Computed values

Calculations on monoclinic rubidium lithium thorium oxide Rb2Li2ThO4 (C2/m, no. 12) ((010) biaxial strain, ε∥ = +2.25%, ε⊥ = 0) with rMS-RPBEl yield a computed bandgap energy of 3.60 eV.

Calculations on orthorhombic Ca2Mg2AsSe2Cl (Imm2, no. 44) with HSE yield a computed bandgap energy of 2.35 eV.

With r²SCAN+SOC, we obtain for monoclinic intermetallic ZnCuAg4 (C2/m, no. 12) a computed bandgap energy of 0.00 eV.

With HLE17, we obtain for tetragonal SrSeO4 (strontium selenate) (I4_1/a, no. 88) ((001) biaxial strain, ε∥ = -2.25%, ε⊥ = 0) a computed bandgap energy of 4.51 eV.

Calculations on PbCdSe2 (Pmc21) with HSE yield a computed bandgap energy of 1.92 eV.

Calculations on CoPt3 (Pm-3m) (+3% biaxial strain in the (001) plane) with GGA-PBEsol yield a computed bandgap energy of 0.00 eV.

Calculations on trigonal Ga6PAs2Sb3 (P3m1, no. 156) with LDA+SOC yield a computed bandgap energy of 0.00 eV.

Calculations on Au8SeF6 (R-3) (on the lattice of Au8SF6) with HSE (remark: doubtful) yield a computed bandgap energy of 0.81 eV.

Calculations on Ba3CaFe2O9 (P-3m1) with rMS-RPBEl yield a computed bandgap energy of 1.01 eV.

Calculations on CaF2 (Fm-3m) (-0.75% uniaxial strain along [111]) with GW (G0W0@r²SCAN) yield a computed bandgap energy of 10.84 eV. As measured, unstrained CaF2 (Fm-3m) has an optical gap of 11.2 eV (VUV reflectance).

Calculations on rhombohedral lanthanum yttrium oxide LaYO2 (R-3m, no. 166) (at 3 GPa) with HSE yield a computed bandgap energy of 0.00 eV.

Calculations on Ga5Al3N8 (P3m1) with evGW0@PBEsol yield a computed bandgap energy of 3.97 eV.

Calculations on orthorhombic intermetallic TaGa (Cmcm, no. 63) with WC yield a computed bandgap energy of 0.00 eV.

Calculations on tetragonal intermetallic LaPt2Au (P4/mmm, no. 123) with HSE yield a computed bandgap energy of 0.00 eV.

Calculations on tetragonal yttrium gallium aluminum nitride YGa2AlN4 (I-4, no. 82) with DD-RSH-CAM yield a computed bandgap energy of 3.66 eV.

With HSE, we obtain for tetragonal intermetallic MoCu6Al (P4/mmm, no. 123) (keeping the MoNi6Al lattice) a computed bandgap energy of 0.00 eV.

Calculations on rhombohedral ZrTe2 (zirconium ditelluride) (R-3m, no. 166) with r²SCAN+rVV10 yield a computed bandgap energy of 0.00 eV.

With HSE, we obtain for orthorhombic magnesium scandium indium sulfide MgScInS4 (Imma, no. 74) a computed bandgap energy of 1.70 eV.

With evGW0@r²SCAN, we obtain for monoclinic Re2MoS3Se2Te (Cm, no. 8) a computed bandgap energy of 0.43 eV.

With HSE, we obtain for LiBaAs (P63/mmc) a computed bandgap energy of 1.56 eV.

Calculations on rhombohedral niobium tungsten carbide Nb2WC2 (R3m, no. 160) with HSE yield a computed bandgap energy of 0.00 eV.

With AM05, we obtain for tetragonal tin zinc selenide SnZn4Se5 (I-4, no. 82) a computed bandgap energy of 1.45 eV.

With r²SCAN, we obtain for wurtzite cadmium selenide (+2.25% [1-100]/[0001] shear strain) a computed bandgap energy of 1.08 eV. Experimentally, unstrained CdSe (P63mc) has a band gap of 1.73 eV (bulk).

Calculations on orthorhombic PbO (lead(II) oxide) (Imm2, no. 44) with HSE yield a computed bandgap energy of 2.00 eV. In the lab, PbO (phase not stated) shows a band gap of 2.8 eV.

Calculations on HfTiNb8 (Cmmm) (+3% biaxial strain in the (010) plane) with OFR2 yield a computed bandgap energy of 0.00 eV.

With r²SCAN, we obtain for monoclinic cadmium zinc oxide Cd2ZnO3 (Cc, no. 9) a computed bandgap energy of 0.22 eV.

Calculations on monoclinic GdSiO (C2/m, no. 12) (uniaxial strain ∥ [11-20]: +2%, transverse dimensions constant) with r²SCANh (remark: doubtful: the k-points may have missed a band edge, or a crossing of bands) yield a computed bandgap energy of 1.22 eV.

With HSE, we obtain for orthorhombic ordered Sn0.75Ge0.25O2 (Immm, no. 71) a computed bandgap energy of 2.97 eV.

Calculations on barium monoferrite (BaFe2S4) (I4/m, no. 87) with r²SCAN yield a computed bandgap energy of 1.25 eV.

With GFN1-xTB (tight binding), we obtain for InB3N4 (P-43m) (at 12 GPa) a computed bandgap energy of 4.30 eV.

With HSE, we obtain for tetragonal intermetallic Mg4CuGa (I422, no. 97) ((100) biaxial strain, ε∥ = +3%, ε⊥ = 0) a computed bandgap energy of 0.00 eV.

Calculations on cubic intermetallic Nb3Au (Pm-3n, no. 223) (-1.5% biaxial strain parallel to (111)) with HISS yield a computed bandgap energy of 0.00 eV. As measured, unstrained Nb3Au (Pm-3n) has a band gap of 0 eV (a metal, no gap).